First-principles data

LDA (VWN) predicts that HfS3 (P21/m, #11) has a calculated band gap of 0.89 eV. Experiment gives it an optical gap of 2.8 eV (ZrSe3 type, optical absorption).
hybrid DFT (HSE06) gives MgZnO2 (P4/nmm) (at 2 GPa) a calculated band gap of 3.79 eV. When MgZnO2 (alloy, P63mc) is measured, the band gap is 4.5 eV (film).
HSE12 gives ZnCuAgSiSe4 (I-4, #82) (+0.5% (100) biaxial strain) a calculated band gap of 1.80 eV.
hybrid DFT (HSE06) gives SnGeSe2 (Cm, #8) a calculated band gap of 1.44 eV.